DFT results

1. Sr2Ba2SeSTe2 (Pmm2), 1/1 superlattice: LDA computed energy gap 1.85 eV
2. Pb4SSeTe2 (R-3m): HSE06 computed energy gap 1.00 eV
3. CaCdO2 (P4/nmm), 2 + 2 superlattice: PBEsol computed energy gap 1.14 eV; vs measured: Cd0.5Ca0.5O (alloy, Fm-3m): optical gap = 2.83 eV
4. RbCsBr2Cl4 (R-3m), 2/2 superlattice: HSE06 computed energy gap 3.82 eV
5. MgCdTe2 (P-6m2), 2 + 2 superlattice: HSE06 computed energy gap 0.46 eV
6. HgCdS2 (P4/mmm), 1/1 superlattice: HSE06 computed energy gap 0.00 eV
7. AlPd2Nb (P6_3/mmc): optB88-vdW computed energy gap 0.00 eV
8. RhPt2Al2 (Cmmm): LDA computed energy gap 0.00 eV
9. GaAlSe2Te (R3m): B3LYP (remark: doubtful) computed energy gap 1.18 eV
10. HfNbCS (P-6m2): r2SCAN computed energy gap 0.00 eV
11. Cr4WMo (Pmma), 2/2 superlattice: SCAN computed energy gap 0.00 eV
12. Hg3Cd3S4Se2 (P1), 2/2 superlattice: r2SCAN computed energy gap 0.27 eV
13. AuCoCaSiGe (P-4m2), 4/4 superlattice: PBEsol computed energy gap 0.00 eV
14. RbCsH2Te2 (Pm), 1/1 superlattice: HSE06 computed energy gap 3.31 eV
15. hexagonal tungsten monocarbide (P-6m2): r2SCAN computed energy gap 0.00 eV; vs measured: band gap = 0 eV (a metal, no gap)
16. B2AsP (Pmc2_1): HSE06 computed energy gap 1.51 eV